{"compound": "GeTiO3", "space_group": "P4mm", "system": "at 16 GPa", "method": "HSE06", "theoretical E_gap [eV]": 2.6}
{"compound": "Au3BrI2", "space_group": "Imm2", "method": "PBEsol", "remark": "without LO-TO splitting", "highest optical phonon frequency at Γ [cm-1]": 210}
{"compound": "CsNaBr2", "space_group": "P4/nmm", "system": "(001) in-plane biaxial strain of -0.75%", "method": "PBEsol", "directionally averaged hole effective mass (harmonic mean) [m_e]": 1.204, "strain energy [meV atom⁻¹]": 0.478, "⟨σ∥⟩ (tension positive) [GPa]": -0.255}
{"compound": "Cu4AgGa", "space_group": "Cmmm", "system": "keeping the Au4AgGa lattice", "method": "optB88-vdW", "electronic DOS in a window of about ±0.2 eV centered on the Fermi energy [states/eV per atom]": 0.346}
{"compound": "V5Mo", "space_group": "P-3m1", "method": "r2SCAN", "electronic DOS in a window of about ±0.2 eV centered on the Fermi energy [states/eV per atom]": 1.404, "isotropic shear modulus μ (Hill approximation) [GPa]": 37.36, "VRH Young's modulus [GPa]": 105.7, "C11 [GPa]": 251.6, "C12 [GPa]": 175.9, "C13 [GPa]": 193.5}
{"compound": "NbPt3", "space_group": "I4/mmm", "system": "(001) in-plane biaxial strain of +2.4%", "method": "LDA", "remark": "doubtful: the average over energy may be far from the value at the Fermi level itself, and can even change the other way", "electronic DOS in a window of about ±0.2 eV centered on the Fermi energy [states/eV per atom]": 0.498}
{"compound": "Ba2ZrSnO6", "space_group": "P4/mmm", "measured": "BaZr0.5Sn0.5O3 (alloy, Pm-3m): band gap 4.2 eV (UV-vis diffuse reflectance at room temperature)", "method": "PBE0@PBE", "theoretical lowest direct bandgap [eV]": 5.075}
{"compound": "Y3ScPt4Ag4", "space_group": "Cm", "system": "uniaxial strain ε = +1.2% along [100]", "method": "PBEsol", "electronic DOS in a window of about ±0.4 eV centered on the Fermi energy [states/eV per atom]": 0.482, "strain energy [meV atom⁻¹]": 0.903, "uniaxial stress (tension positive) [GPa]": 1.151}